Computed values

## LiAgSnSbAs in Pmm2, no. 25
WC results
volume per atom: 24.6 Å3/atom

## CdGeI4 in Pm, sheet, 2 layers
vdW-DF-C09 results
electron affinity: 4.02 eV

## 3R-MoSSe in R3m, no. 160
LDA results
average electron effective mass: 0.58 mₑ

## (100) ThOSe surface in P4/nmm, no. 129, t_film = 4.0 Å
r2SCAN results
average nearest-neighbor distance: 2.536 Å
film thickness measured between the outermost atomic centers: 3.230 Å
minimum distance between any two atoms: 2.324 Å

## (10-10) w-InN surface, t_film = 6.2 Å
r2SCAN results
electron affinity: 4.48 eV
observed: InN (P63mc): electron affinity 5.8 eV (approximate value)

## WCoIr in Imma, no. 74
rVV10 results
remark: doubtful: the result may owe much to the strain of another method's geometry
DOS spin polarization near E_F: -22.71 %
maximum site-projected spin moment: 0.791 μB

## spinel Si3N4, neutral missing Si atom (4-fold site), 28-atom supercell
GFN1-xTB (tight binding) results
calculated max. energy gap near E_F: 2.219 eV
calculated E_gap (HOMO-LUMO): 2.216 eV
observed: undoped Si3N4 (cubic spinel, Fd-3m): band gap 4.8 eV (powder, soft X-ray absorption and emission spectroscopy)

## GeSi2O6 in C2, no. 5, Ga substitutional on Ge, substituted fraction x = 1/4
PBEsol results
calculated max. energy gap near E_F: 4.498 eV
calculated E_gap (HOMO-LUMO): 0.000 eV